{"compound": "Ag", "system": "(0001) film, about 14 Å thick, with In for the outermost Ag", "method": "PBE+rVV10L", "computed band-gap energy [eV]": 0.00}
{"compound": "Sr2TiSnO6", "space_group": "P4/mmm", "method": "PBE", "computed band-gap energy [eV]": 2.74}
{"compound": "WSSe", "space_group": "R3m", "method": "HSEsol", "computed band-gap energy [eV]": 1.28, "observed": "WSSe (R3m): optical gap 1.77 eV (film, 1 layer, 295 K, micro-photoluminescence peak)"}
{"compound": "gallium nitride", "system": "(10-10) surface plane, 8.3 Å thin film", "method": "r2SCAN", "computed band-gap energy [eV]": 1.99, "observed": "bulk GaN (wurtzite, P63mc): band gap 3.4 eV (optical)"}
{"compound": "Ir2B3", "space_group": "C2/m", "system": "(100) surface plane, 20.9 Å thin film", "method": "r2SCAN", "computed band-gap energy [eV]": 0.00}
{"compound": "MoSn2", "space_group": "P6222", "system": "(0001) surface, 4.9 Å film", "method": "HSEsol", "computed band-gap energy [eV]": 0.00}
{"compound": "BiInSe3", "space_group": "R3m", "system": "two-dimensional (2D) nanosheet, number of layers: 2", "method": "PBE+D3(BJ)", "computed band-gap energy [eV]": 0.81, "observed": "BiInSe3 (alloy, R-3m): band gap 0.85 eV (film, optical)"}
{"compound": "Cd2ZnCl6", "space_group": "C2/m", "system": "two-dimensional (2D) nanosheet, number of layers: 2", "method": "HSE06@PBE", "computed band-gap energy [eV]": 5.16}
{"compound": "Ge2Si", "space_group": "Pmn21", "system": "(100) surface, 3.9 Å film, hydrogen-capped", "method": "LDA", "computed band-gap energy [eV]": 2.04}
{"compound": "GaAlN2", "space_group": "P3m1", "system": "(11-20) surface, 9.5 Å film", "method": "PBE", "computed band-gap energy [eV]": 2.22}
{"compound": "MgSc2Ga2", "space_group": "P4/mbm", "system": "(100) surface plane, 3.6 Å thin film", "method": "r2SCAN", "computed band-gap energy [eV]": 0.00}
{"compound": "Zr2S2TeSe", "system": "two-dimensional (2D) nanosheet", "method": "HSE03", "computed band-gap energy [eV]": 0.64}